CaPd3O4 (Pm-3n): theory against experiment

Band gap: calculated: HSE06 with spin-orbit coupling 0.26 eV; GGA-PBE 0.00 eV; r²SCAN 0.00 eV; mBJ 0.00 eV; HSE 0.34 eV | expt.: 0.25 eV (cubic NaPt3O4-type, ceramic, transport measurements); 0.12 eV (NaPt3O4-type, optical spectroscopy)
Volume: calculated: GGA-PBE 12.3 Å³/atom; r²SCAN 11.95 Å³/atom | expt.: 11.86 Å³/atom (diffraction)
Lattice constant a: calculated: GGA-PBEsol 5.728 Å; r²SCAN 5.769 Å | expt.: 5.747 Å (NaxPt3O4 type, X-ray powder diffraction); 5.746 Å (NaxPt3O4 type, X-ray powder diffraction)